With Stillinger-Weber (force field), we obtain for Cd<sub>4</sub>Zn<sub>3</sub>S<sub>6</sub>Se in R3m (pressure: 1 GPa) a V/N of 22.6 Å³/atom.
With BEEF-vdW, we obtain for NbS<sub>2</sub> in R-3m (pressure: 0.5 GPa) a V/N of 20.8 Å³/atom.
In experiments on unstrained HfN (Fm-3m), the volume is 11.53 Å³/atom (diffraction). With DFT (PBEsol), we obtain for rocksalt HfN in Fm-3m (biaxially strained by -1% in the (111) plane) a V/N of 11.3 Å³/atom.
With DFT (PBEsol), we obtain for AgHTe in P2<sub>1</sub>/m a V/N of 19.4 Å³/atom.